Simulation summary

formula & space group & case & functional & result & observed \\
\hline
tantalum disulfide (TaS$_{2}$) & R$\bar{3}$m, no. 166 & - & r2SCAN+rVV10 & a 3.366 angstrom; length of lattice vector c 36.09 angstrom & a = 3.34, c = 35.94 Å (delta) \\
BaPd$_{4}$B & Pnma, no. 62 & - & DFT (r2SCAN) & a 6.141 angstrom; cell length b 5.639 angstrom; length of lattice vector c 12.07 angstrom & - \\
K2NiF4-type dicalcium silicate & I4/mmm, no. 139 & Pd$_\text{Si}$, 1/5 substitution & hybrid DFT (HSE06) & a 3.624 angstrom; length of lattice vector c 11.66 angstrom; doped-site bond distance d$_{avg}$, averaged over the 6 nearest neighbours 1.933 angstrom; relative change in volume per atom 3.521 % & - \\
wurtzite-stannite Cu$_{2}$CdSiSe$_{4}$ & - & C$_\text{Se}$ (site 2 of 3), 1/16 substitution & DFT (r2SCAN) & a 7.795 angstrom; cell length b 6.768 angstrom; length of lattice vector c 6.581 angstrom; doped-site bond distance d$_{avg}$, averaged over the 4 nearest neighbours 1.959 angstrom; relative change in volume per atom -3.190 % & - \\
CoNiCuSi & F-43m & - & DFT (r2SCAN) & a 5.560 angstrom & - \\
Ba2Cu4Zn5 & C2/m & - & DFT (r2SCAN) & a 12.97 angstrom; cell length b 5.490 angstrom; length of lattice vector c 7.860 angstrom; ∠(a, c) of the conventional cell 127.3 deg & - \\
Mg$_{6}$Cd$_{15}$SbTe$_{20}$ & Cm, no. 8 & - & DFT (r2SCAN) & a 7.987 angstrom; cell length b 13.84 angstrom; length of lattice vector c 26.57 angstrom & - \\
CdF2 & P42/mnm & - & hybrid DFT (HSE06) & a 5.143 angstrom; length of lattice vector c 3.519 angstrom; density 5.368 g/cm³; mean NN distance 2.231 angstrom; shortest nearest-neighbor distance 2.231 angstrom & CdF2 (Fm-3m): density = 6.33 g/cm³ (298 K) \\
brownmillerite Sr2In2O5 & Ima2 & P substituting for O (site 1 of 3), 1 in 20 & DFT (r2SCAN) & a 16.23 angstrom; cell length b 6.062 angstrom; length of lattice vector c 5.897 angstrom; doped-site bond distance d$_{avg}$, averaged over the 2 nearest neighbours 2.492 angstrom; relative change in volume per atom 2.739 % & - \\
UPtAl & P$\bar{6}$2m, no. 189 & - & DFT (PBEsol) & a 6.865 angstrom; length of lattice vector c 4.148 angstrom & a = 7.012, c = 4.127 Å \\
Ti2MnFePt2Ga2 & P-4m2 & - & DFT (PBEsol) & a 4.241 angstrom; length of lattice vector c 6.000 angstrom & - \\
CoNiSi & Pnma, no. 62 & - & DFT (PBEsol) & a 4.919 angstrom; cell length b 3.648 angstrom; length of lattice vector c 6.984 angstrom & a = 4.964 Å (powder, Guinier X-ray diffraction, on the paper's own axes) \\